formula	space group	theory	result	measured
Eu7GdEr8Te16 (europium gadolinium erbium telluride)	R-3m	r²SCAN+rVV10	bulk modulus 56 GPa	-
BaS3 (barium sulfide)	P21212	HSE06	calculated least direct gap 2.07 eV; calculated band gap with spin-orbit coupling 1.98 eV	BaS3 (P-421m): optical gap 2.6 eV (give or take 0.1, at room temperature, from a Tauc plot of transmittance, on a polycrystalline film), band gap 2.51 eV (nanostructure, diffuse reflectance)
MnSeO4	Pnma	r²SCAN+U+rVV10	largest atomic moment 4.18 μB; magnetisation 0.00 T; lead of parallel spins over the best other order -12 meV per magnetic atom	ordered moment 4.95 μB (β, ZnSO4 type, for Mn, 5 K, neutron diffraction)
TaVO5 (tantalum vanadium oxide)	Pnma	HSE06	magnetic moment 0.00 μB/atom	-